Mo1 N15 Ti11 Zr3 (Cm, #8) / r2SCAN / density of states within about 0.4 eV of the Fermi energy 0.391 states/eV per atom
O6 Sn1 Ti1 Zn2 (R3, #146) / PBEsol / mass per unit volume 6.078 g/cm³ / average nearest-neighbor distance ⟨dNN⟩ 1.953 Å / cell length a 5.190 Å / length of lattice vector c 13.82 Å / average distance from Ti to its 3 nearest neighbors 1.904 Å / average distance from Sn to its 3 nearest neighbors 2.034 Å
Hf2 N8 Si3 Zr1 (P1, #1), neutral V(N) defect (site 8 of 8), 28-atom cell / HSE06 / calculated widest gap in the density of states around EF 1.293 eV / calculated HOMO-LUMO gap 0.718 eV / total spin moment ms of the cell 1 μ_B / largest atomic spin magnetic moment 0.103 μ_B
Si3Ge2Sn (P3m1), neutral H interstitial, under +1% of biaxial strain in the (0001) plane (on the ordered crystal's own axes), 24-atom cell / PBEsol / largest host-atom relaxation distance 0.448 Å
In2SeS (P-3m1), sheet, 2 layers / HSE06 / IP 6.3 eV
ordered Mg0.5Zn0.5O(10-10) surface (R-3m, #166), 4.4 Å film / LDA / calculated direct band gap 0.875 eV [experimental value: Mg0.5Zn0.5O (alloy, P63mc): band gap 4.5 eV (film)]
C2 Si1 Ta1(11-20) surface (P3m1, #156), 9.7 Å film / PBEsol / WF 4.1 eV
Ca1 F4 Mg1 (P4/mmm, #123) / PBEsol / calculated electronic band gap 6.2 eV
Ga1 Ge2 Sb1 Se5 (P3m1, #156) / rVV10 / mass per unit volume 5.477 g/cm³ / average nearest-neighbor distance ⟨dNN⟩ 2.777 Å / cell length a 4.005 Å / length of lattice vector c 15.97 Å / average distance from Se to its 3 nearest neighbors 2.784 Å
Bi2 Ge1 S2 Te2, As(S) defect (6-fold site) in a sheet, 1 in 8 / PBEsol (remark: doubtful: the moment doesn't fit the electron count, so bands are partly filled on this k-mesh) / total spin moment ms of the cell 0.718 μ_B / largest atomic spin magnetic moment 0.039 μ_B
WGeSi (I4mm), neutral Si vacancy, 27-atom cell, from the pure elements / PET-OMat-S (machine-learned potential) / defect formation energy 1.6 eV
Fe1 Ni1, thin (110)-oriented layer, about 9 Å thick ({100} on the underlying cubic axes) / PBE / cell length a 3.550 Å / lattice constant b 3.582 Å / average nearest-neighbor distance ⟨dNN⟩ 2.489 Å / z_max − z_min of the atomic positions 7.151 Å